First-principles data

DFT (r2SCAN) gives MnSiN2 in I-42d, No. 122 a formation energy of -1.05 eV per atom.

r²SCAN+rVV10 gives BiWSbO6 in Pca21, No. 29 a formation energy of -1.88 eV per atom.

vdW-DF3-opt2 predicts that NaBeN in R3m, No. 160 has a formation energy of -0.60 eV per atom.

r²SCAN+rVV10 predicts that AgRh2Ir3Sb4Te2Se6 in P-1, No. 2 has a formation energy of -0.45 eV per atom.

DFT (r2SCAN) gives WH2 in P63mc, No. 186 a formation energy of 0.28 eV per atom.

r²SCAN+rVV10 gives RuIr4Te6Se4 in C2/m a formation energy of -0.36 eV per atom.

DFT (r2SCAN) gives B2 MgAg a formation energy of -0.21 eV per atom. Experimentally, it has a formation enthalpy of -36.9 kJ/mol (at 273 K, by solution calorimetry).

HSEsol predicts that NaCuSnGeTe3 in P63mc, No. 186 has a formation energy of -0.34 eV per atom.